Calculated properties

formula	space group	case	measured	method	result
KHF2	#36	-	-	r²SCAN	clamped-ion permittivity ε_∞ computed with the r2SCAN functional 1.86
TlBAs2	#122	-	-	r²SCAN	E_f 0.15 eV atom⁻¹
CuTmP2Se6	#159	-	-	GGA-PBE	volume 28.6 Å3/atom
CoPtS2Br2	R-3m	-	-	r²SCAN+rVV10	ρ 6.14 g/cm³; E_coh 3.88 eV atom⁻¹
NaZn(CO3)(OH)	Pc	-	-	HSE06	calculated band-gap energy 5.70 eV
Li47N11Te7	#8	-	-	HSE06	calculated band-gap energy 3.10 eV
NiGd6Sb2	#189	-	-	GGA-PBE	E_f -0.67 eV atom⁻¹
In3YCl6	#4	gap: G0W0, wavelength: 589, thickness: 500	-	G₀W₀@r²SCAN	one-shot GW gap E_g to which the spectrum is adjusted 4.72 eV
Ni2Na2O4I	#12	-	-	r²SCAN	ρ 4.42 g/cm³; energy above the lowest-energy combination of other phases 44 meV atom⁻¹; E_coh 3.94 eV atom⁻¹
Ru4KP4	#65	nonmagnetic calculation	-	r²SCAN+rVV10	ρ 4.87 g/cm³; E_coh 5.16 eV atom⁻¹; Fermi-level density of states 0.425 per eV per atom
MgCsI3	#140	-	-	rev-vdW-DF2	E_f -1.27 eV atom⁻¹
C4OS5	#4	-	C4OS5 (Pc): volume = 18.66 Å³/atom (294 K, diffraction)	r²SCAN+D4	volume 18.7 Å3/atom